We ran DFT (PBEsol) on ZrTiN2 (C2/m) and found that its volume per atom is 10.6 A^3/atom.
We ran MACE-MPA-0+D3(BJ) (machine-learned potential) on In2SeS (P-3m1) and found that its volume per atom is 28.8 A^3/atom.
We ran DFT-LDA on Li6VBr8 (Fm-3m) and found that its volume per atom is 19.8 A^3/atom.
We ran MACE-MPA-0+D3(BJ) (machine-learned potential) on Na3SbO4 (P2/c) and found that its volume per atom is 12.2 A^3/atom. When Na3SbO4 (P2/c) is measured, the volume is 12.21 Å³/atom (diffraction).
When CdMg2ZnSe2Te2 (Cmm2) is calculated with PET-OMAD-S+D3(BJ) (machine-learned potential), the volume per atom is 27.7 A^3/atom.
We ran DFT (PBEsol) on HfPt2Se5Te (Cm) and found that its volume per atom is 23.2 A^3/atom.
We ran rev-vdW-DF2 on GeSb2Se4 (R3m) and found that its volume per atom is 26.0 A^3/atom.
We ran r2SCAN meta-GGA on calcium wolframate (CaWO4) (I41/amd) and found that its volume per atom is 15.0 A^3/atom. Experimentally, CaWO4 (I41/a) has a volume of 13.03 Å³/atom (diffraction).
When SrVN2 (P21/c) is calculated with DFT (PBEsol), the volume per atom is 14.5 A^3/atom.
When In2GaAs3 (P3m1) is calculated with DFT (PBEsol), the volume per atom is 26.4 A^3/atom.
We ran DFT (PBE) on sc arsenic and found that its volume per atom is 20.4 A^3/atom. Experiment gives As (R-3m) a volume of 21.30 Å³/atom (4 K, diffraction).
We ran DFT (PBEsol) on PbCd4S5 (C2/m) and found that its volume per atom is 20.7 A^3/atom.
When SiGe (Fmmm) is calculated with DFT (PBE), the volume per atom is 17.2 A^3/atom.
When Na2MgSn (P63/mmc) is calculated with DFT (PBE), the volume per atom is 28.4 A^3/atom. When it is measured, the volume is 27.85 Å³/atom (293 K, diffraction).
We ran PBE+rVV10L on Sr2HfRuO6 (I4/m) and found that its volume per atom is 13.0 A^3/atom.
When TiNiCuZn (P4mm) is calculated with DFT (PBE), the volume per atom is 13.5 A^3/atom.
When TaWO4 (Cmmm) is calculated with DFT (PBEsol), the volume per atom is 11.4 A^3/atom.
We ran PET-OMat-S (machine-learned potential) on Na3LiBr4 (P-43m) and found that its volume per atom is 33.3 A^3/atom.
When Si5C3Ge2 (Cm) is calculated with r2SCAN meta-GGA, the volume per atom is 13.9 A^3/atom.
We ran PET-OMat-S (machine-learned potential) on ruthenium monoaluminide (RuAl) (R-3m) and found that its volume per atom is 13.6 A^3/atom. When RuAl (Pm-3m) is measured, the volume is 13.39 Å³/atom (diffraction).
When HfTiO4 (I-4m2) is calculated with DFT (PBEsol), the volume per atom is 12.6 A^3/atom.
We ran PET-OMAD-S+D3(BJ) (machine-learned potential) on Hf2Zr3S10 (C2/m) and found that its volume per atom is 20.4 A^3/atom.
We ran SevenNet-l3i5 (machine-learned potential) on Ga2AlAs3 (Imm2) and found that its volume per atom is 23.8 A^3/atom.
We ran DFT (PBEsol) on WGeSi (Cm) and found that its volume per atom is 14.1 A^3/atom.